First-principles data

DFT-PBE gives a (100)-oriented surface of Si5C (space group Imm2) (5.3 Å slab) a calculated electronic band gap of 0.00 eV.
Experimentally, bulk In2O3 (rhombohedral (corundum-type), from the matched diffraction card and hexagonal indexing, R-3c) has an optical gap of 3.08 eV (powder, UV-visible absorption). DFT-PBE predicts that the (0001) surface of corundum-type In2O3 (space group R-3c) (9.8 Å film) has a calculated electronic band gap of 1.36 eV.
PW91 predicts that a two-dimensional (2D) nanosheet of CdI2-type MgI2 (N = 2 layers) has a calculated electronic band gap of 3.64 eV.
Measurements on bulk AlAs (F-43m) find a band gap of 2.16 eV (298 K). HSE06@PBE gives a (110)-oriented surface of zinc-blende AlAs (14.2 Å slab) a calculated electronic band gap of 1.52 eV.
DFT-HSE06 gives a (100) film of Al5P3As2 (about 8 Å thick ({110} on the underlying cubic axes)) a calculated electronic band gap of 2.05 eV.
rSCAN gives a (110) surface slab of Ta (approximately 14 Å thick, with Au on the outermost Ta sites) a calculated electronic band gap of 0.00 eV.
GLLB-SC predicts that MgCd2ZnTe4 (space group Cm) has a calculated electronic band gap of 1.89 eV.
In experiments on ZnGeN2 (orthorhombic, Pna21), the band gap is 3.3 eV (direct). HSE06@PBE predicts that ZnGeN2 (space group P21/c) has a calculated electronic band gap of 3.01 eV.
DFT (LDA) predicts that a two-dimensional (2D) nanosheet of HfPt3S3Se5 (space group Pm) (thickness 1 layer) has a calculated electronic band gap of 0.50 eV.
In experiments on bulk Cu (Fm-3m), the band gap is 0 eV (a metal, no gap). DFT-PBEsol gives the (110) surface of Cu (space group Fm-3m) (14.2 Å film) a calculated electronic band gap of 0.00 eV.
HSE06@PBE predicts that a (010) surface slab of ZrO2 (approximately 8 Å thick, with Hf on the outermost Zr sites) has a calculated electronic band gap of 3.49 eV.
Experiment gives bulk Mo3InTe3 (P63/m) a band gap of 0 eV (a metal, no gap). DFT-PBE gives a (0001)-oriented surface of Mo3InTe3 (space group P63/m) (4.6 Å slab) a calculated electronic band gap of 0.00 eV.
When Ga2PAs (alloy, F-43m) is measured, the band gap is 2.0 eV (300 K). HSE06@PBE gives Ga2PAs (space group P3m1) a calculated electronic band gap of 1.53 eV.
DFT-PBE predicts that the (100) surface of Ga2AlNAs2 (space group I-4m2) (5.7 Å film) has a calculated electronic band gap of 0.00 eV.
Experiment gives bulk MgTe (β, wurtzite, P63mc) a band gap of 3.49 eV (direct). DFT-HSE06 gives the (11-20) surface of wurtzite MgTe (space group P63mc) (6.8 Å film) a calculated electronic band gap of 3.49 eV.
DFT-r2SCAN predicts that AlGa3Sb4 (space group P-43m) has a calculated electronic band gap of 0.67 eV.
In the lab, bulk RuSi0.5Ge0.5 (alloy, P213) shows a band gap of 0.2 eV (electrical transport). PBE0+D3(BJ) gives a (100)-oriented surface of Ru2GeSi (space group P21) (9.6 Å slab) (remark: doubtful: the run may have ended in a false, metastable or unconverged electronic or spin state) a calculated electronic band gap of 0.00 eV.
HSE06@PBE gives a two-dimensional (2D) nanosheet of HfZr2Se6 (space group C2/m) (N = 2 layers) a calculated electronic band gap of 1.10 eV.
r2SCAN+rVV10 predicts that Ag2BrCl (space group P4/mmm) has a calculated electronic band gap of 1.09 eV.
HSEsol predicts that a (11-20)-oriented surface of PbSnSe2 (space group R-3m) (4.3 Å slab) has a calculated electronic band gap of 1.74 eV.
Experimentally, LiInTe2 (I-42d) has a band gap of 1.5 eV (tetragonal, direct). HSE06@PBE gives chalcopyrite LiInTe2 a calculated electronic band gap of 2.06 eV.
Experimentally, bulk Cu2S (phase not stated) has a band gap of 1.2 eV (0 K). DFT-r2SCAN predicts that a (001)-oriented surface of Cu2S (space group P43212) (10.4 Å slab) has a calculated electronic band gap of 1.27 eV.
GLLB-SC predicts that Mg2SnSiP4 (space group I-4) has a calculated electronic band gap of 2.76 eV.
DFT-PBEsol predicts that the (10-11) surface of C4Si (space group R-3m) (7.1 Å film) has a calculated electronic band gap of 0.00 eV.